* AuCu3-type UGe₃: DFT-PBE net magnetic moment 0.00 μB/atom
* Cs5Co2O6(O2) (Immm): r2SCAN+U net magnetic moment 0.00 μB/atom
* YIn₃Cl₆ (#146): DFT-PBE volume 35.2 Å³/atom
* Ba₂CuNbO₆ (#166): DFT-r2SCAN volume 13.8 Å³/atom
* Nb₂C₂H (#194): DFT-r2SCAN volume 9.4 Å³/atom
* UWC₂ (#62): DFT-r2SCAN largest atomic moment 1.01 μB, magnetisation 0.00 T, size of the spin polarisation at Fermi level 0.0 %, lead of parallel spins over the best other order -7 meV per magnetic atom
* V₂W₁₅P₃ (#38): DFT-r2SCAN volume 15.2 Å³/atom
* MnP-type PtSi: DFT-PBE formation energy -0.67 eV/atom; vs experiment: formation enthalpy -120 kJ/mol, or -0.62 eV/atom (298.15 K)